Calculations on AlGaIn2Se6 (Cm, no. 8) with DFT-PBE yield a calculated band-gap energy of 0.51 eV. With DFT-PBEsol, we obtain for SnFe4Ti2C (P4/mmm, no. 123) (under an applied pressure of 12 GPa) a calculated band-gap energy of 0.00 eV. With HSE06@PBE, we obtain for InTe (C2/m, no. 12) (remark: doubtful: the step to a band edge, which was taken from another method's bands, may not hold here) a calculated band-gap energy of 0.47 eV. Experiment gives InTe (tetragonal TlSe-type, I4/mcm) a band gap of 0.4 eV (77 K, scanning tunnelling spectroscopy). With AM05, we obtain for cubic Rb2S (under an applied pressure of 3 GPa) a calculated band-gap energy of 2.37 eV. With DFT-HSE06, we obtain for MgGeO3 (Cm, no. 8) ([010]–[100] shear strain: +4.5%) a calculated band-gap energy of 1.56 eV. Experimentally, unstrained MgGeO3 (Pbca) has an optical gap of 5.68 eV (polycrystal, 295 K, diffuse reflectance). Calculations on AgLaO2 (P63/mmc, no. 194) with HSE06@PBE yield a calculated band-gap energy of 4.19 eV. With PBE+D3(BJ), we obtain for SnHf2S6 (P-3m1, no. 164) a calculated band-gap energy of 0.91 eV. Calculations on GeSi7C8 (R3m, no. 160) with DFT-PBEsol yield a calculated band-gap energy of 1.32 eV. With DFT-PBEsol, we obtain for baddeleyite-type TiO2 (P21/c, no. 14) (under an applied pressure of 7.5 GPa) a calculated band-gap energy of 2.12 eV. When TiO2 (phase not stated) at ambient pressure is measured, the band gap is 3.2 eV (bulk). With HSE06@PBE, we obtain for CaFCl (P63/mmc) (+1.5% uniaxial strain along [1-100], other dimensions held) a calculated band-gap energy of 7.12 eV. Calculations on PbCdS2 (R-3m) (on the lattice of PbZnS2) with DFT-PBEsol yield a calculated band-gap energy of 0.47 eV. Calculations on Al3BN4 (P-43m, no. 215) with HSE06@PBE yield a calculated band-gap energy of 4.67 eV.